Task: estimate the vdW-DF-C09 result for Li2SbPO6 [R-3].
Answer: calculated direct gap Eg,dir 2.053 eV

Task: estimate the DFT-r2SCAN result for Sb [Pm-3m] (at 2 GPa).
Answer: average volume per atom 28.5 Å³/atom
In experiments on Sb (Pm-3m) at ambient pressure, the volume is 31.55 Å³/atom (diffraction).

Task: estimate the DFT-r2SCAN result for Nb2CSi [Pmmn, No. 59] (at 4 GPa).
Answer: electronic density of states near the Fermi level (within about 0.2 eV) 0.501 states/eV per atom

Q: What does DFT-PBEsol give for Pt2NiCuAl5 [P3m1, No. 156] (+1.5% uniaxial strain along [0001], other dimensions held)?
A: The average nearest-neighbor distance is 2.477 Å, the shortest Ni–neighbor distance in the first coordination shell is 2.406 Å and the d_max from Ni to its first coordination shell is 2.978 Å.